CsKPdH<sub>2</sub> (I4mm, #107) was studied in PET-OMAD-S (machine-learned potential), where its shear modulus (Hill average) equals 3.92 GPa, its Young's modulus (Hill average) equals 10.38 GPa, its elastic constant C11 equals 22.33 GPa, its elastic constant C12 equals 13.96 GPa, its elastic constant C13 equals 8.26 GPa and its elastic constant C33 equals 7.25 GPa.

C2HgN2S2 (P21/c) was studied in HSE06+D3(BJ), where its volume equals 19 Å³ per atom. When C2HgN2S2 (C2/m) is measured, the volume is 20.12 Å³/atom (diffraction).

In4GaSb3As2 (R3m) was studied in PET-MAD-S 1.6 (machine-learned potential), where its lowest optical phonon at the zone centre (negative if imaginary) equals 26.89 cm⁻¹.

Al<sub>4</sub>P<sub>3</sub>N (Pm-3m, #221) was studied in r2SCAN, where its formation energy equals -0.2 eV per atom.

ordered AgScS<sub>1.5</sub>Se<sub>0.5</sub> (C2, #5) ((001) in-plane biaxial strain of -1%) was studied in PBEsol0, where its computed smallest direct gap equals 3.724 eV.

Within HSE06, ordered Sc<sub>0.75</sub>Al<sub>0.25</sub>N (Cmmm, #65) ((001) in-plane biaxial strain of -0.5%) is found to have a computed band gap of 1.3 eV.

YSc<sub>3</sub>Pt<sub>4</sub>Sb<sub>4</sub> (P-43m, #215) was studied in PET-OMAD-S (machine-learned potential), where its volume equals 22 Å³ per atom.

Within r2SCAN, CsKO<sub>2</sub>Cl (Cm, #8) is found to have a density of states within about 0.2 eV of the Fermi level of 1.775 states/eV per atom.